Computed values

alpha-CoI2 (P-3m1) by B3LYP (remark: it relaxed far from the starting structure) => enthalpy of formation -0.52 eV atom⁻¹ [measured: formation enthalpy -88.7 kJ/mol, or -0.306 eV/atom (298 K)]
SrMn2As2 (#164) by RPBE => mean atomic volume 23.6 Å^3/atom
jeppeite (K2Ti6O13) by r²SCAN0 => calculated VBM–CBM gap 5.65 eV [measured: band gap 3.5 eV (powder)]
GdAlO3 perovskite (Pnma) by PBEsol (remark: on the crystal relaxed again in that) => electronic contribution to the dielectric constant 4.58
YCrO4 (I41/amd) by r²SCANh (remark: in its own antiferromagnetic order) => total magnetic moment per atom 0.00 μB per atom
α-Al2O3 (#167) by HSE06 => enthalpy of formation -3.14 eV atom⁻¹ [measured: formation enthalpy -1675.7 kJ/mol, or -3.4735 eV/atom (α)]
Zn2MoO4(TeO3) (#4) by BLYP => cell parameter a 5.255 angstrom, length of lattice vector b 8.982 angstrom, lattice constant c 7.506 angstrom, angle between the a and c axes 100.77 degrees
ZrS3 (P21/m) by revPBE+D3 (remark: the highest of several in any direction) => LO phonon frequency at Γ 511 cm^-1
InSb2Se4Br (#12) by optB86b-vdW => calculated VBM–CBM gap 0.95 eV [measured: band gap 1.35 eV (UV-vis diffuse reflectance)]
calcite CaCO3 by RPBE => calculated minimum direct energy gap 5.16 eV
TlTiO(PO4) (#33) by r²SCAN+rVV10 => mean atomic volume 13.7 Å^3/atom [measured: volume 13.72 Å³/atom (293 K, diffraction)]
KYbSiS4 (#4) by B3LYP => m_spin(Yb) 0.89 Bohr magnetons
LiZnP (#216) by MS2 => mean atomic volume 15.3 Å^3/atom [measured: volume 16.08 Å³/atom (diffraction)]
orthorhombic CuGeO3 by revPBE (remark: it relaxed far from the starting structure) => mean atomic volume 19.6 Å^3/atom [measured: volume 11.95 Å³/atom (diffraction)]
double perovskite Sr2YTaO6, on the r2SCAN+D4 structure by r2SCAN (remark: of the electrons alone, at long wavelengths) => RI 2.01, birefringence Δn 0.0103
M'-YTaO4 (#13), on the r2SCAN structure by DD-r²SCANH with spin-orbit coupling => calculated minimum direct energy gap 7.06 eV [measured: YTaO4 (C2/c): optical gap 5.0 eV (single crystal, absorption edge from Tauc plots of polarized transmittance)]
HfRh (Pm-3m) by revPBE+D3 => enthalpy of formation -0.81 eV atom⁻¹ [measured: formation enthalpy -191.6 kJ/mol (experimental value quoted from Topor and Kleppa)]
inverse spinel MgIn2S4 (#74) by PBE+D3 => mean atomic volume 22.1 Å^3/atom [measured: MgIn2S4 (Fd-3m): volume 21.80 Å³/atom (diffraction)]
MgGa2S4 (#15) by HSE06+D3 (remark: of the electrons alone, at long wavelengths) => RI 2.27, birefringence Δn 0.0545
tetragonal KCuF3 (#140) by r²SCANh => calculated minimum direct energy gap 3.28 eV
filled skutterudite PrFe4P12 by B3LYP => isotropic shear modulus 117 GPa, polycrystalline Young's modulus E 275 GPa, Poisson's ratio of a randomly oriented polycrystal 0.172, C11 300 GPa, C12 59.7 GPa, C13 59.7 GPa
orthorhombic Cr3C2 by BEEF-vdW => bulk modulus 316 GPa [measured: bulk modulus 319 GPa (polycrystal, ultrasonic interferometry)]
cubic NiO by rVV10 => v_L 6.70 km s⁻¹, transverse sound speed c_T 3.42 km s⁻¹, θ_D 536 K [measured: longitudinal speed of sound 6.58 km/s (298 K), transverse speed of sound 3.68 km/s (293 K), Debye temperature 595 K (NaCl-type, T -> 0 K)]
Zn2GeO4 (R-3) by RPBE => enthalpy of formation -1.44 eV atom⁻¹